Computed values

With r2SCAN+D3(BJ), we obtain for cinnabar-type HgSe in P3221 a unit-cell parameter a of 4.316 Å and a c lattice constant of 9.808 Å.

With r²SCAN, we obtain for monoclinic Cu8Li in C2/m a unit-cell parameter a of 8.363 Å, a b of 7.583 Å, a c lattice constant of 3.601 Å, a calculated density of 8.281 g/cm³, a ⟨dNN⟩ of 2.517 Å and an average distance d_avg from Li to the 12 nearest atoms of 2.538 Å.

With r²SCAN, we obtain for Sn incorporated on the Sb sublattice in tetragonal Ga2SbY in P4/mmm (1 in 8) a unit-cell parameter a of 4.506 Å, a c lattice constant of 4.314 Å, an average distance from the impurity site to the 12 nearest atoms of 3.112 Å and a volumetric strain based on volume per atom of -0.224 %.

Calculations on rhombohedral Pd2PtTe6 in R-3 with r²SCAN yield a unit-cell parameter a of 7.039 Å, a c lattice constant of 15.94 Å, a calculated density of 8.546 g/cm³, a ⟨dNN⟩ of 2.708 Å and a shortest interatomic contact of 2.705 Å.

Calculations on As incorporated on the Ge sublattice (next to 1 Ge, 1 Si and 2 Sn) in monoclinic Ge3Si4Sn3 in Cm (1 in 9) with r²SCAN yield a unit-cell parameter a of 13.69 Å, a b of 4.149 Å, a c lattice constant of 10.10 Å, an average distance from the impurity site to the 4 nearest atoms of 2.575 Å and a volumetric strain based on volume per atom of 0.254 %.

Calculations on Co incorporated on the Fe sublattice (site 2 of 4) in trigonal AlFe8Nb2Ta in P3m1 (1 in 24) with r²SCAN yield a unit-cell parameter a of 4.841 Å, a c lattice constant of 7.862 Å, an average distance from the impurity site to the 12 nearest atoms of 2.629 Å and a volumetric strain based on volume per atom of -0.128 %.

Calculations on hexagonal AsC2Cr4Ge in P-6m2 with PBEsol yield a unit-cell parameter a of 2.936 Å and a c lattice constant of 11.65 Å.

Calculations on Be incorporated on the Si sublattice in monoclinic O4SiSr2 (1 in 4) with HSE06 yield a unit-cell parameter a of 5.684 Å, a b of 7.137 Å, a c lattice constant of 10.83 Å, an average distance from the impurity site to the 4 nearest atoms of 1.610 Å and a volumetric strain based on volume per atom of -0.638 %.

Calculations on monoclinic AgCu4Ni4Sn3 in Cm with r²SCAN yield a unit-cell parameter a of 13.79 Å, a b of 3.738 Å and a c lattice constant of 7.774 Å.

With r²SCAN, we obtain for S incorporated on the P sublattice (next to 1 Al and 3 Ga) in trigonal Al2As2GaP in P3m1 (1 in 8) a unit-cell parameter a of 3.975 Å, a c lattice constant of 19.32 Å, an average distance from the impurity site to the 4 nearest atoms of 2.480 Å and a volumetric strain based on volume per atom of 0.047 %.

With r²SCAN, we obtain for monoclinic AuO8P2Rh in C2/m a unit-cell parameter a of 7.977 Å, a b of 5.198 Å, a c lattice constant of 6.930 Å, a calculated density of 5.680 g/cm³, a ⟨dNN⟩ of 1.610 Å and an average distance d_avg from Au to the 2 nearest atoms of 2.000 Å.

With r²SCAN, we obtain for Sr substituting for Y (next to 6 Ag and 4 Au) in Y2AuAg3 in P4mm (1 in 8) a unit-cell parameter a of 3.751 Å, a c lattice constant of 9.172 Å, an average distance from the impurity site to the 10 nearest atoms of 3.142 Å and a volumetric strain based on volume per atom of 1.861 %.

With r²SCAN, we obtain for cubic GePtRh in F-43m a unit-cell parameter a of 5.754 Å, a calculated density of 12.93 g/cm³, a ⟨dNN⟩ of 2.491 Å and an average distance d_avg from Pt to the 4 nearest atoms of 2.491 Å.

Calculations on vanadium incorporated on the Al sublattice in Rh2O3(II)-type Al2O3 (6.25% V) with HSE06 yield a unit-cell parameter a of 7.027 Å, a b of 4.811 Å, a c lattice constant of 4.951 Å, an average distance from the impurity site to the 6 nearest atoms of 2.001 Å and a volumetric strain based on volume per atom of 1.161 %.

With r²SCAN, we obtain for CoPdSi in P4/nmm a unit-cell parameter a of 3.546 Å and a c lattice constant of 5.979 Å.

With r²SCAN, we obtain for orthorhombic HgSeTe3Zn3 in Amm2 a unit-cell parameter a of 4.327 Å, a b of 8.672 Å and a c lattice constant of 12.25 Å.

With r²SCAN, we obtain for As substituting for Ir in IrAl3 in P63/mmc (5.56% As) a unit-cell parameter a of 4.262 Å, a c lattice constant of 7.834 Å, an average distance from the impurity site to the 11 nearest atoms of 2.850 Å and a volumetric strain based on volume per atom of 0.746 %.

With r²SCAN, we obtain for monoclinic CdKNaS4Sn in C2 a unit-cell parameter a of 9.908 Å, a b of 8.698 Å, a c lattice constant of 7.008 Å, a calculated density of 3.276 g/cm³, a ⟨dNN⟩ of 2.567 Å and an average distance d_avg from Sn to the 4 nearest atoms of 2.397 Å.

With r²SCAN, we obtain for Cd incorporated on the Cu sublattice in delafossite CuLaO2 in R-3m (12.5% Cd) a unit-cell parameter a of 3.844 Å, a c lattice constant of 17.23 Å, an average distance from the impurity site to the 2 nearest atoms of 2.131 Å and a volumetric strain based on volume per atom of 1.559 %.

Calculations on Heusler AlCo2Ta with PBEsol yield a unit-cell parameter a of 5.888 Å. As measured, it has a = 5.927 Å (L2_1 (Heusler)).

Calculations on Bi substituting for Se in Cu2ZnSnSe4 in I-42m (1 in 16) with r²SCAN yield a unit-cell parameter a of 5.707 Å, a c lattice constant of 11.55 Å, an average distance from the impurity site to the 4 nearest atoms of 2.684 Å and a volumetric strain based on volume per atom of 1.752 %.

With r²SCAN, we obtain for hexagonal Cl2H12Sr7 in P-6 a unit-cell parameter a of 9.967 Å and a c lattice constant of 3.934 Å.

Calculations on Fe incorporated on the Mg sublattice in triclinic AuF5Mg in P-1 (1 in 4) with HSE06 yield a unit-cell parameter a of 3.829 Å, a b of 5.177 Å, a c lattice constant of 5.467 Å, an average distance from the impurity site to the 6 nearest atoms of 1.944 Å and a volumetric strain based on volume per atom of 0.836 %.

Calculations on orthorhombic Al3Ni13 in Amm2 with PBEsol yield a unit-cell parameter a of 5.055 Å, a b of 8.014 Å and a c lattice constant of 8.560 Å.

With r²SCAN, we obtain for tetragonal AlIn2Zr3 in P4/mmm a unit-cell parameter a of 3.112 Å, a c lattice constant of 13.03 Å, a calculated density of 6.976 g/cm³, a ⟨dNN⟩ of 3.042 Å and a shortest interatomic contact of 2.972 Å.

Calculations on monoclinic CdHgS4Zn2 in Pm with r²SCAN yield a unit-cell parameter a of 6.867 Å, a b of 3.971 Å and a c lattice constant of 6.978 Å.

Calculations on monoclinic CoNaNi2O6 in C2/m with HSE06 yield a unit-cell parameter a of 4.791 Å, a b of 8.289 Å and a c lattice constant of 5.887 Å.

With r²SCAN, we obtain for Pb substituting for As in MgPd7Sb2As2 in C2/m (1 in 8) a unit-cell parameter a of 5.510 Å, a b of 5.510 Å, a c lattice constant of 15.46 Å, an average distance from the impurity site to the 5 nearest atoms of 2.687 Å and a volumetric strain based on volume per atom of 1.066 %.

With r²SCAN, we obtain for monoclinic AsGaMg in C2 a unit-cell parameter a of 7.862 Å, a b of 4.545 Å, a c lattice constant of 7.937 Å, a calculated density of 4.173 g/cm³, a ⟨dNN⟩ of 2.559 Å and a lattice angle β of the conventional cell of 108.5 °.

Calculations on hexagonal CaHg2 in P6/mmm with r²SCAN yield a unit-cell parameter a of 4.924 Å and a c lattice constant of 3.614 Å. Measurements on it find a = 4.887, c = 3.573 Å (cell quoted from ICSD entry 58901).

Calculations on rhombohedral CaSSeY in R3m with r²SCAN yield a unit-cell parameter a of 4.011 Å, a c lattice constant of 20.04 Å, a calculated density of 4.283 g/cm³, a ⟨dNN⟩ of 2.823 Å and a shortest interatomic contact of 2.792 Å.

Calculations on Cd substituting for Al in V6AlSn in Pm-3 (1 in 4) with r²SCAN yield a unit-cell parameter a of 4.881 Å, an average distance from the impurity site to the 12 nearest atoms of 2.822 Å and a volumetric strain based on volume per atom of 1.265 %.